Crystal	Symmetry	Case	Theory	Remark	Result	experiment
tetragonal Al$_{2}$AsP	No. 115	-	PBE	-	mass per unit volume 2.989 g/cm3; avg. NN distance r$_{NN}$ 2.420 angstrom; average distance from P to its 4 nearest neighbors 2.405 angstrom; average distance from As to its 4 nearest neighbors 2.464 angstrom	-
trigonal InAlPSb	No. 156	-	PBE+D3	doubtful	D(E) averaged from about 0.2 eV below to about 0.2 eV above E$_{F}$ 0.076 states/eV per atom	-
rhombohedral Zr$_{4}$MoC$_{5}$	No. 166	-	r2SCAN	-	D(E) averaged from about 0.4 eV below to about 0.4 eV above E$_{F}$ 0.227 states/eV per atom	-
monoclinic Rb$_{4}$PdPtC$_{4}$ (010) surface	No. 12	8.0 Å thick layer	PBEsol	-	surface energy 0.37 J m⁻²	-
KF	Fm-3m	(001) surface, 10.8 Å film	SevenNet-l3i5+D3(BJ) (machine-learned potential)	-	surface energy 0.34 J m⁻²	-
Ru3Cu	P-6m2	(11-20) surface, 6.8 Å film	PBE	-	avg. NN distance r$_{NN}$ 2.554 angstrom; distance between the top and bottom atomic planes of the slab 5.244 angstrom; shortest interatomic distance 2.490 angstrom	-
ZnAl2O4	Cmcm	-	PBEsol	-	m$_{e}$* 0.33 m_0	-
monoclinic GeSiO$_{4}$ (001) surface	No. 5	6.3 Å thick layer	HSE06@PBE	-	ionization potential 9.51 eV	-
SrMgScCd	-	(110) slab, thickness ~8 Å, Ca replacing the outermost Sr atoms	LDA	-	calculated VBM–CBM gap 0.00 eV	-
rhombohedral BaPbH$_{6}$	No. 166	-	PBEsol	-	volume per atom 13.2 Å^3/atom	-
rhombohedral MoS$_{2}$	-	2D sheet, 3 layers thick	LDA	-	m$_{e}$* 0.44 m_0	-
monoclinic GeHfSiO$_{6}$	No. 3	-	PBEsol	doubtful: the cell and its end members may not have kept one structure	energy relative to the composition-weighted average of GeSi$_{2}$O$_{6}$ and GeHf$_{2}$O$_{6}$ in their C222 forms -2.774 meV/atom	-
tetragonal CaMoO$_{4}$ (001) surface	No. 88	5.5 Å thick layer	HSE06	-	calculated VBM–CBM gap 5.22 eV	bulk CaMoO4 (I41/a): band gap 4.76 eV (single crystal, optical absorption edge)
trigonal AlBN$_{2}$	No. 156	silicon on the aluminum site ($\mathrm{Si_{Al}}$), 1 in every 9 substituted	PBEsol	-	a-axis lattice constant 2.834 angstrom; c lattice constant 4.683 angstrom; average of the 4 shortest interatomic distances from the doping site 1.744 angstrom; relative change in volume per atom -0.805 %	-
rock-salt TiN	Fm-3m	(110) surface, 7.5 Å film	PBE	-	electron work function 3.08 eV	TiN (Fm-3m): work function 3.75 eV
Ru (11-20) surface	-	6.8 Å thick layer	PET-MAD-S 1.6 (machine-learned potential)	-	surface energy 3.50 J m⁻²	-
orthorhombic HfTi$_{3}$O$_{8}$	No. 21	niobium on the titanium site ($\mathrm{Nb_{Ti}}$) (site 1 of 2), 1 in every 9 substituted	r2SCAN	doubtful	net spin magnetic moment per cell 0.481 Bohr magnetons; maximum local spin moment 0.075 Bohr magnetons	-
monoclinic HfPt$_{2}$Se$_{2}$S$_{3}$Te	No. 8	-	r²SCAN+D3(BJ)	-	volume per atom 22.4 Å^3/atom	-
monoclinic YTaO$_{4}$ (100) surface	No. 4	10.3 Å thick layer	HSE06@PBE	-	electron affinity (EA) 3.05 eV	-
hexagonal InGaS$_{2}$	No. 186	2D sheet, layer count 1	PBE+D3	doubtful	electron affinity (EA) 4.51 eV	-
trigonal TiPtS$_{2}$Se$_{2}$	No. 164	bismuth on the sulfur site ($\mathrm{Bi_{S}}$), 1 in every 8 substituted	rev-vdW-DF2	-	a-axis lattice constant 3.614 angstrom; c lattice constant 11.06 angstrom; average of the 3 shortest interatomic distances from the doping site 2.935 angstrom; relative change in volume per atom 2.724 %	-
orthorhombic TaWN$_{2}$	No. 44	neutral tantalum monovacancy ($\mathrm{V_{Ta}}$), supercell size: 32 atoms	PBE	-	avg. 1NN radial relaxation around the defect (+ outward, − inward) 0.057 angstrom; maximum change in position of a host atom 0.122 angstrom	-
InGaAlAs3	P3m1	(11-20) surface, 6.2 Å film	HSE06@PBE	-	calculated minimum direct band gap 1.314 eV	-
tetragonal Pb$_{2}$MoWO$_{8}$	No. 82	-	WC	-	m$_{e}$* 1.08 m_0	-